First-principles data

crystal; space group; functional; shear modulus [GPa]; Young's modulus [GPa]; lab value
CsAlTeS; Cc; r²SCAN+rVV10; 6; 15; -
CaGe₃; Cmcm; r2SCAN; 36; 89; -
AlB2-type MgB₂; -; r2SCAN; 128; 300; shear modulus 115.3 GPa (ceramic, resonant ultrasound spectroscopy), Young's modulus 273.5 GPa (ceramic, resonant ultrasound spectroscopy)
InVO4; Cmcm; r2SCAN; 45; 116; -